Calculated properties

tetragonal YRuIn5 in P4/mmm, neutral Y vacancy (V_Y), supercell size: 28 atoms by r²SCAN => mean outward shift of the defect site's first shell of neighbours -0.083 Å, largest shift of a host atom 0.095 Å
alpha-TeO2 in P4_12_12, substitutional Cd impurity at the Te site (Cd_Te), on 1 of 16 sublattice sites by optB86b-vdW (remark: doubtful: it includes the strain energy of another functional's geometry) => substitution energy 2.15 eV
A15 Cr3Rh in Pm-3n, substitutional Ni impurity at the Rh site (Ni_Rh), on 1 of 8 sublattice sites by GGA-PBEsol => density of states within about 0.4 eV of the Fermi level 1.391 states/eV per atom
rhombohedral Li4SrBi2 in R-3m, neutral Sr vacancy (V_Sr), vs. pure elements, 49 atoms/cell by r²SCAN+rVV10 => defect formation energy 3.82 eV
tetragonal Hf4VC5 in I4/mmm, neutral Hf vacancy (Vac_Hf) (site 2 of 2), vs. pure elements, 50 atoms/cell by rev-vdW-DF2 (remark: doubtful: it includes the strain energy of another functional's geometry) => defect formation energy 8.76 eV
tetragonal AuSn in P4/mmm by r²SCAN => volume 21.8 Å³/atom; vs measured: AuSn (P63/mmc): volume 22.35 Å³/atom (diffraction)
cubic HfTiMoNi in F-43m, (110) face, film 6.6 angstroms in thickness by mBEEF => work function 4.32 eV
cubic Cu3SbS4 in P-43m, substitutional Pt impurity at the Cu site (Pt_Cu), on 1 of 12 sublattice sites by BEEF-vdW (remark: doubtful: it includes the strain energy of another functional's geometry) => substitution energy 1.20 eV
cubic Ir7In in Fm-3m, neutral Ir on the In site (Ir_In), supercell size: 32 atoms by LDA => density of states within about 0.4 eV of the Fermi level 0.854 states/eV per atom
hexagonal Zr3MnAl3Si2 in P-62m, neutral Zr on the Si site (Zr_Si), vs. pure elements, 27 atoms/cell by PET-OMat-S (machine-learned potential) => defect formation energy 4.19 eV
AuAg2In in I4/mmm, Mg substituting for Ag, 1 in 18 by r²SCAN => density of states within about 0.4 eV of the Fermi level 0.281 states/eV per atom
tetragonal Cr2Ni5Rh in I4/mmm by PET-OMat-S (machine-learned potential) => shear modulus (Hill average) 103.0 GPa, Young's modulus (Hill average) 262.8 GPa, highest zone-centre vibration of the computed cell 292.0 cm⁻¹, Poisson's ratio (Hill average) 0.275, longitudinal speed of sound in a polycrystal 6.085 km/s, transverse speed of sound in a polycrystal 3.388 km/s